First-principles data

Crystal, Space group, Case, Method, Computed energy band gap [eV], experimental value
monoclinic BiLaRbKSe4, P2/m, -, evGW0@r2SCAN, 2.80, -
rhombohedral Ag3SF, R3, -, DD-r2SCANH, 1.75, -
stannite Cu2ZnGeSe4, I-42m, -, HISS, 1.42, Cu2ZnGeSe4 (phase not stated): band gap 1.6 eV (direct)
LiAgGa2Se4, I-42m, -, HSE06, 1.71, "Li0.5Ag0.5GaSe2 (alloy, I-42d): band gap 2.2 eV"
orthorhombic Be2Cd2S3Se, Amm2, -, CAM-B3LYP, 5.26, -
NbGa3, I4/mmm, +0.8% uniaxial strain along [001], HSE06, 0.00, -
tetragonal Zr2Se, P4/nmm, -, revTPSS, 0.00, -
rhombohedral In2Al3AsBi4, R3m, -, HISS, 0.00, -
tetragonal SrSe3, P-421m, -, evGW0@r2SCAN, 2.43, -
rock-salt NbC, Fm-3m, +2.25% uniaxial strain along [111], HSE06, 0.00, "unstrained NbC (Fm-3m): band gap 0 eV (a metal, no gap)"
MgYGaSn, Pmmm, -, WC, 0.00, -
orthorhombic OsV5, Cmmm, -, HSE03+SOC, 0.00, -